{"compound": "monoclinic ScHf5N6", "space_group": "C2/m", "system": "(131) slab", "method": "r²SCAN", "surface energy γ [J/m^2]": 1.67}
{"compound": "tetragonal In3AlP4", "space_group": "I-42m", "method": "HSE06", "formation energy from the elements [eV per atom]": -0.43}
{"compound": "monoclinic Na3Mg2SbS6", "space_group": "C2/m", "method": "r²SCAN", "formation energy from the elements [eV per atom]": -1.21}
{"compound": "Pd2Te3", "space_group": "R-3m", "method": "r2SCAN+rVV10", "formation energy from the elements [eV per atom]": -0.34}
{"compound": "monoclinic Y8As3S4", "space_group": "C2/m", "system": "neutral V_S, under sulfur-rich conditions", "method": "r²SCAN", "formation enthalpy [eV]": 4.88}
{"compound": "trigonal YHf2N3", "space_group": "P-3m1", "method": "PBEsol", "net magnetic moment μ [μ_B/atom]": 0.00}
{"compound": "cubic MgPo (magnesium polonide)", "space_group": "F-43m", "method": "DD-r2SCANH with spin-orbit coupling", "computed bandgap energy [eV]": 1.71}
{"compound": "BiMg7Ta16O48", "space_group": "Fmmm", "system": "(100) surface", "method": "r²SCAN", "surface energy γ [J/m^2]": 1.20}
{"compound": "AgSnSe2", "space_group": "R-3m", "system": "(10-17) surface", "method": "RPBE", "work function φ [eV]": 4.65}
{"compound": "monoclinic Sr2CoTeO6", "space_group": "P21/c", "method": "r2SCAN+U", "maximum local magnetic moment [μB]": 2.61, "saturation magnetic polarisation J_s [T]": 0.00, "energetic preference for ferromagnetism over the lowest-lying alternative ordering [meV per magnetic atom]": -13, "lab value": "ordered moment 2.15 μB (for Co, at 2.9 K, by neutron diffraction, on a powder)"}
{"compound": "orthorhombic SrV3O7", "space_group": "Pmmn", "method": "r2SCAN+U", "volume per atom [A^3/atom]": 13.6, "lab value": "volume 13.47 Å³/atom (298 K, diffraction)"}
{"compound": "tetragonal Nd2BiN", "space_group": "P4/nmm", "method": "r2SCAN+rVV10", "shear modulus μ [GPa]": 27, "Young's modulus (Y) [GPa]": 72}
{"compound": "CuSCN", "space_group": "P63mc", "method": "r²SCAN", "electron effective mass for density of states calculations [m_0]": 2.24, "density of states effective mass of holes m_dh [m_0]": 1.72, "smallest vertical gap to the next band up among states near the conduction band edge [eV]": 0.60, "effective electron mass m_n* in the direction of lowest mass [m_0]": 0.37, "maximum directional electron effective mass [m_0]": 2.63, "abs(E_c↑ − E_c↓) [eV]": 0.00}
{"compound": "tetragonal Sr4CaO5", "space_group": "I4/m", "system": "(001) slab", "method": "r²SCAN", "surface energy γ [J/m^2]": 0.63}
{"compound": "orthorhombic HfSe5", "space_group": "Cmcm", "method": "r2SCAN+rVV10", "net magnetic moment μ [μ_B/atom]": 0.00}
{"compound": "HfNbGe", "space_group": "Pnma", "system": "(103) surface", "method": "r²SCAN", "surface energy γ [J/m^2]": 2.31}
{"compound": "GeAs2Se4", "space_group": "R-3m", "system": "Sb on Se's site", "method": "r2SCAN+rVV10, against HSE06's band edges", "depth ΔE of the deepest defect level from the closer of E_c and E_v [eV]": 0.16, "donor ionization energy [eV]": 0.67, "antimony acceptor ionization energy [eV]": 0.16}
{"compound": "Mn5Sn3", "space_group": "P63/mcm", "method": "r²SCAN", "remark": "the magnetic order is undecided", "net magnetic moment μ [μ_B/atom]": 1.43, "lab value": "Mn5Sn3 (hexagonal NiIn type, P63/mmc): saturation moment per atom 0.769 μB"}
{"compound": "cuspidine-type La4Ga2O9", "system": "neutral V_Ga, under gallium-rich conditions", "method": "r²SCAN", "formation enthalpy [eV]": 7.66}
{"compound": "anti-K2NiF4-type Ca4Bi2O", "method": "r2SCAN+rVV10", "particle elongation (Gibbs–Wulff construction)": 1, "flatness of the Wulff construction": 1.51, "area fraction of the dominant facet family in the Wulff shape [%]": 40, "surface energy weighted by Wulff facet area fractions [J/m^2]": 0.753, "formation energy of a 5 nm nanoparticle [eV per atom]": -1.591, "equilibrium morphology sphericity": 0.89}
{"compound": "ZrNi4Ir", "space_group": "F-43m", "method": "r²SCAN", "maximum local magnetic moment [μB]": 0.44, "saturation magnetic polarisation J_s [T]": 0.26, "magnitude of the spin polarisation of the Fermi-level density of states [%]": 33, "energetic preference for ferromagnetism over the lowest-lying alternative ordering [meV per magnetic atom]": 17}
{"compound": "triclinic Ni8MnRh15O32", "space_group": "P1", "method": "r2SCAN+U", "mass density [g/cm3]": 6.97, "energy above the convex hull of competing phases [meV atom⁻¹]": 51}
{"compound": "RbLaS4", "space_group": "P4/nbm", "method": "r2SCAN+rVV10", "B_0 [GPa]": 42}
{"compound": "orthorhombic HfPt2Cu", "space_group": "Pmmn", "method": "r²SCAN", "net magnetic moment μ [μ_B/atom]": 0.00}